First-principles data

## CaAl2SnO6 (R3)
DFT-r2SCAN results
remark: without LO-TO splitting
highest phonon wavenumber at q = 0 (without LO–TO splitting): 744 cm⁻¹

## Pb3SnTe4 (No. 166)
PET-OMAD-S (machine-learned potential) results
remark: without LO-TO splitting
highest phonon wavenumber at q = 0 (without LO–TO splitting): 128 cm⁻¹
experimental value: Sn0.25Pb0.75Te (alloy, Fm-3m): highest zone-centre phonon 35.7 cm⁻¹ (film, 300 K, infrared reflectivity)

## BaHg2 (No. 74), at the lattice parameters of BaIn2
DFT-PBEsol results
remark: without LO-TO splitting
highest phonon wavenumber at q = 0 (without LO–TO splitting): 91 cm⁻¹

## TaNi5 (F-43m)
EAM (force field) results
remark: without LO-TO splitting
highest phonon wavenumber at q = 0 (without LO–TO splitting): 463 cm⁻¹

## CO2 (Pa-3), at 4 GPa
r²SCAN+D3(BJ) results
remark: without LO-TO splitting
highest phonon wavenumber at q = 0 (without LO–TO splitting): 2415 cm⁻¹
experimental value: CO2 (alpha-CO2 (cubic), Pa-3): highest zone-centre phonon 2344 cm⁻¹ (film, 65 K, infrared transmission spectroscopy)

## ZnSnF6 (R-3)
DFT-HSE06 results
remark: without LO-TO splitting
highest phonon wavenumber at q = 0 (without LO–TO splitting): 636 cm⁻¹

## Cs2PtCl2Br2 (No. 25), -3% biaxial strain parallel to (001), zero out-of-plane strain
PET-OMAD-S (machine-learned potential) results
remark: without LO-TO splitting
highest phonon wavenumber at q = 0 (without LO–TO splitting): 315 cm⁻¹

## LiFe2IO6 (R3)
DFT-r2SCAN results
remark: without LO-TO splitting
highest phonon wavenumber at q = 0 (without LO–TO splitting): 662 cm⁻¹

## 8H-SiC, (0001) plane strained biaxially by +0.5%
DFT-r2SCAN results
remark: without LO-TO splitting
highest phonon wavenumber at q = 0 (without LO–TO splitting): 958 cm⁻¹
experimental value: unstrained SiC (3C (zinc blende), F-43m): highest zone-centre phonon 797.5 cm⁻¹ (292 K, FTIR reflectance)

## LiRuF6 (P312), +3% biaxial strain in the (11-20) plane, other dimensions held
DFT-PBEsol results
remark: without LO-TO splitting
highest phonon wavenumber at q = 0 (without LO–TO splitting): 634 cm⁻¹

## YSc3C2Te2 (No. 156)
DFT-PBEsol results
remark: without LO-TO splitting
highest phonon wavenumber at q = 0 (without LO–TO splitting): 479 cm⁻¹

## Cs2RbI3 (P-3m1)
DFT-PBEsol results
remark: without LO-TO splitting
highest phonon wavenumber at q = 0 (without LO–TO splitting): 83 cm⁻¹

## Ga2AlTe3 (No. 12), +2.4% [010] uniaxial strain
r²SCAN+D3(BJ) results
remark: without LO-TO splitting
highest phonon wavenumber at q = 0 (without LO–TO splitting): 374 cm⁻¹

## MoFe2InN (P4/mmm)
DFT-r2SCAN results
remark: without LO-TO splitting
highest phonon wavenumber at q = 0 (without LO–TO splitting): 521 cm⁻¹

## NbRuBi (No. 216)
DFT-PBEsol results
remark: without LO-TO splitting
highest phonon wavenumber at q = 0 (without LO–TO splitting): 212 cm⁻¹

## Mg2TiO4 (No. 164)
r²SCAN+D3(BJ)-ATM results
remark: without LO-TO splitting
highest phonon wavenumber at q = 0 (without LO–TO splitting): 775 cm⁻¹
experimental value: Mg2TiO4 (alloy, Fd-3m): highest zone-centre phonon 728 cm⁻¹ (Raman spectroscopy)